Simulation summary

Compound & Space group & Case & Functional & Remark & Result & experiment \\
\hline
ordered W₀.₅Mo₀.₅S₂ & - & free-standing 2D crystal & DFT (PBE) & - & ionization potential 5.81 eV & - \\
TaNb₂C₃ & P6̄m2, hexagonal & - & DFT (PBEsol) & - & V/N 12.9 Å³ per atom & - \\
titania-II & Pbcn, orthorhombic & - & HSEsol & - & theoretical energy gap 4.14 eV & TiO2 (Pbcn): band gap = 3.18 eV (powder, nanostructure, valence-loss EELS and UV-VIS diffuse reflectance) \\
CrVO₃ & R32, rhombohedral & -1% biaxial strain in the (0001) plane & MACE-MPA-0 (machine-learned potential) & - & total energy per atom referenced to zero strain 2.126 meV/atom; average in-plane stress (tensile positive) -3.288 GPa & - \\
fluorite-type nickel disilicide & - & +2.25% shear strain between [001] and [110] & revPBE & - & theoretical energy gap 0.00 eV & - \\
chalcopyrite CuGaSe2 & I-42d & +2.4% biaxial strain in the (001) plane & r2SCAN meta-GGA & - & V/N 22.2 Å³ per atom & unstrained CuGaSe2 (I-42d): volume = 21.76 Å³/atom (293 K, diffraction) \\
CrMn4GeC & Cmc21 & - & DFT (PBE) & - & ΔHf -0.06 eV per atom & - \\
MgZn₆O₇ & C2/m, monoclinic & on the lattice of CdZn6O7 & HSE06 hybrid DFT & - & theoretical smallest valence-to-conduction band gap at the same k-point 2.655 eV & - \\
ordered CuAl₀.₅Ga₀.₅S₂ & I4̄, tetragonal & -3% biaxial strain in the (001) plane, other dimensions held & PBE+D3 & - & conduction-band effective mass 0.20 m0 & - \\
ordered In₀.₅Ga₀.₅P & P3m1, trigonal & +1.6% biaxial strain in the (0001) plane & GLLB-SC & - & theoretical smallest valence-to-conduction band gap at the same k-point 0.998 eV & unstrained In0.5Ga0.5P (alloy, F-43m): band gap = 1.98 eV \\
α-MoSi2 & I4/mmm & at 3 GPa & DFT (PBEsol) & without LO-TO splitting & highest Γ-point phonon frequency 445 cm^-1 & MoSi2 (I4/mmm) at ambient pressure: highest zone-centre phonon = 440 cm⁻¹ (Raman scattering) \\
ordered Ta₃Ge₀.₅Si₀.₅ & Pm3̄, cubic & - & r2SCAN meta-GGA & - & density of states N(E) averaged over approximately EF ± 0.2 eV 0.974 states/eV per atom & - \\
NiZnSn₂ & P3̄m1, trigonal & -3% biaxial strain in the (0001) plane & DFT-LDA & - & Fermi-level density of states 0.373 states/eV per atom; mean Fermi velocity ⟨vF⟩ 9.088 10⁵ m/s; average in-plane stress (tensile positive) -6.470 GPa & - \\
ordered Ga₀.₇₅Al₀.₂₅P₀.₅As₀.₅ & Amm2, orthorhombic & +2.4% uniaxial strain along [010], other dimensions held & r2SCAN meta-GGA & - & theoretical smallest valence-to-conduction band gap at the same k-point 1.272 eV & - \\
ordered Cd₀.₅Zn₀.₅S & P4̄m2, tetragonal & +2.25% biaxial strain in the (001) plane & DFT (PBEsol) & - & total energy per atom referenced to zero strain 4.318 meV/atom; average in-plane stress (tensile positive) 1.438 GPa & - \\
Ag2CoSnS4 & I-42m & - & DFT (PBEsol) & - & V/N 21.5 Å³ per atom & - \\